First-principles data

| Formula | Symmetry | Case | Theory | Remark | Result | experimental value |
|---|---|---|---|---|---|---|
| rhombohedral ordered Sn0.125Si0.875C | R3m, rhombohedral | - | SevenNet-0 (machine-learned potential) | - | formation energy -0.1 eV per atom | - |
| tetragonal MgGe3O4 | I4mm, tetragonal | on the lattice of MgSn3O4 | rev-vdW-DF2 | - | mean NN distance 2.062 Å; Ge-site bond length averaged over the 4 nearest neighbours 2.138 Å | - |
| fcc titanium | - | - | r2SCAN | - | volume 17 Å³/atom | Ti (P63/mmc): volume = 17.64 Å³/atom (diffraction) |
| tetragonal Fe4Pt | I4/mmm, tetragonal | - | PBEsol | - | total magnetic moment per atom 2.2 μB/atom | - |
| TiVO3 | R-3 | - | WC | - | total magnetic moment per atom 0.0 μB/atom | - |
| NiBrI | R3m | +3% biaxial strain in the (0001) plane | PBE+D3(BJ) | - | highest spin magnetic moment among all atomic sites 1.269 Bohr magnetons; strain energy per atom 12.88 meV per atom; mean in-plane stress (negative in compression) 2.641 GPa | - |
| Si4CSn3 | Pm | at 1 GPa | r2SCAN | - | lattice parameter a 5.625 Å; cell length b 3.853 Å; unit-cell edge length c 8.010 Å; volumetric mass density 4.596 g cm⁻³; mean NN distance 2.232 Å; min. Si–1NN distance 1.900 Å | - |
| zircon-type gadolinium vanadate | - | +1% biaxial strain in the (110) plane | PBE | - | volume 14 Å³/atom | unstrained GdVO4 (I41/amd): volume = 13.63 Å³/atom (diffraction) |
| rhombohedral ordered In0.2Ga0.8Sb | R3m, rhombohedral | - | LDA | - | formation energy -0.1 eV per atom | - |
| hexagonal SbPbO2 | P6_3/mmc, hexagonal | - | PBE | - | N(E) within ~0.2 eV of EF 0.320 states/eV per atom | - |
| orthorhombic CoNi3Fe3Mn | Pmm2, orthorhombic | at 9 GPa | r2SCAN | - | total magnetic moment per atom 2.0 μB/atom | - |
| monoclinic Sn3SeTe2 | C2/m, monoclinic | +0.8% uniaxial strain along [010] | PBEsol | - | volume 30 Å³/atom | - |
| trigonal Zn4Mg2Se3Te3 | P3m1, trigonal | - | HSE03 | - | calculated Eg (direct) 1.501 eV | - |
| triclinic BiCs2SbO4 | P1, triclinic | - | PBEsol | - | energy relative to the C2 ordering with 100% unlike pairs 1.171 meV per atom | - |
| Sc2InN3 | Immm | - | SevenNet-0+D3(BJ) (machine-learned potential) | without LO-TO splitting | highest phonon wavenumber at q = 0 (without LO–TO splitting) 564 cm^-1 | - |
| trigonal TaSi4C3Ge2 | P3m1, trigonal | - | LDA | - | N(E) within ~0.2 eV of EF 0.299 states/eV per atom | - |
| tetragonal GeInSbSe4 | I-4m2, tetragonal | on the lattice of GeBiSbSe4 | PBE | doubtful | N(E) within ~0.2 eV of EF 0.311 states/eV per atom | - |
| Fe2MnNi | P2/m | on the lattice of Fe2PtNi | PBE | - | total magnetic moment per atom 2.3 μB/atom | - |
| TaTiCN | P4/mmm | +1.8% shear strain between [001] and [100] | r2SCAN | - | mean NN distance 2.179 Å; min. C–1NN distance 2.179 Å; distance from carbon to the furthest atom in its first coordination sphere 2.188 Å | - |
| ε-FeSi | P213 | -1.6% uniaxial strain along [111] | SevenNet-0 (machine-learned potential) | - | strain energy per atom 1.621 meV per atom; axial stress under uniaxial loading (tensile positive) -2.954 GPa | - |
| tetragonal NiCo2Mn3 | P4/mmm, tetragonal | +0.8% biaxial strain in the (001) plane | PBE | - | strain perpendicular to the (001) plane -0.779 % | - |
| monoclinic AlInSc2N4 | P2/m, monoclinic | -3% biaxial strain in the (010) plane, other dimensions held | PBE | - | mean NN distance 2.130 Å; min. N–1NN distance 2.068 Å; distance from nitrogen to the furthest atom in its first coordination sphere 2.260 Å | - |
| Ge3Si3N8 | P-6 | -1% biaxial strain in the (0001) plane | PBEsol | - | strain perpendicular to the (0001) plane 0.449 % | - |
| cubic Pd3Fe20As6 | Fm-3m, cubic | - | PBE | - | highest spin magnetic moment among all atomic sites 2.500 Bohr magnetons | - |